Calculated properties

Crystal & Space group & Theory & Result & experimental value \\
\hline
cubic Bi$_3$Sr & Pm-3m, cubic & r2SCAN+rVV10 & absolute Raman efficiency of the dominant peak 0 ×10⁻⁹ per cm per sr; spectrally integrated Raman efficiency (all bands) 0 ×10⁻⁹ per cm per sr & - \\
rock salt strontium monoxide & Fm-3m, cubic & r2SCAN meta-GGA & absolute Raman efficiency of the dominant peak 0 ×10⁻⁹ per cm per sr; spectrally integrated Raman efficiency (all bands) 0 ×10⁻⁹ per cm per sr; average electronic contribution to the dielectric constant 3.52 & electronic permittivity 3.46 \\
cubic MgSc$_3$O & Pm-3m, cubic & r2SCAN meta-GGA & absolute Raman efficiency of the dominant peak 0 ×10⁻⁹ per cm per sr; spectrally integrated Raman efficiency (all bands) 0 ×10⁻⁹ per cm per sr & - \\
cubic scandium(III) nitride & - & r2SCAN meta-GGA & absolute Raman efficiency of the dominant peak 0 ×10⁻⁹ per cm per sr; spectrally integrated Raman efficiency (all bands) 0 ×10⁻⁹ per cm per sr; average electronic contribution to the dielectric constant 10.24 & ScN (Fm-3m): electronic permittivity 8.3 (film, spectroscopic ellipsometry) \\
β′-RuTa & - & r2SCAN meta-GGA & absolute Raman efficiency of the dominant peak 0 ×10⁻⁹ per cm per sr; spectrally integrated Raman efficiency (all bands) 0 ×10⁻⁹ per cm per sr & - \\
B2 ZnEr & - & r2SCAN meta-GGA & absolute Raman efficiency of the dominant peak 0 ×10⁻⁹ per cm per sr; spectrally integrated Raman efficiency (all bands) 0 ×10⁻⁹ per cm per sr & - \\
antiperovskite AlTi$_3$N & - & r2SCAN meta-GGA & absolute Raman efficiency of the dominant peak 0 ×10⁻⁹ per cm per sr; spectrally integrated Raman efficiency (all bands) 0 ×10⁻⁹ per cm per sr & - \\
Ti4CN3 & Pm-3m & r2SCAN meta-GGA & absolute Raman efficiency of the dominant peak 0 ×10⁻⁹ per cm per sr; spectrally integrated Raman efficiency (all bands) 0 ×10⁻⁹ per cm per sr & - \\
rock salt europium monotelluride & - & r2SCAN+rVV10 & absolute Raman efficiency of the dominant peak 0 ×10⁻⁹ per cm per sr; spectrally integrated Raman efficiency (all bands) 0 ×10⁻⁹ per cm per sr & - \\
rock-salt PbTe & Fm-3m & r2SCAN+rVV10 and r2SCAN & absolute Raman efficiency of the dominant peak 0 ×10⁻⁹ per cm per sr; spectrally integrated Raman efficiency (all bands) 0 ×10⁻⁹ per cm per sr; average electronic contribution to the dielectric constant 23.48 & electronic permittivity 32.8 (NaCl type, 300 K) \\
B2 FeV & - & r2SCAN meta-GGA & absolute Raman efficiency of the dominant peak 0 ×10⁻⁹ per cm per sr; spectrally integrated Raman efficiency (all bands) 0 ×10⁻⁹ per cm per sr & - \\
rock-salt MgSe & Fm-3m & r2SCAN meta-GGA & absolute Raman efficiency of the dominant peak 0 ×10⁻⁹ per cm per sr; spectrally integrated Raman efficiency (all bands) 0 ×10⁻⁹ per cm per sr; average electronic contribution to the dielectric constant 5.76 & electronic permittivity 5.95 (rock-salt) \\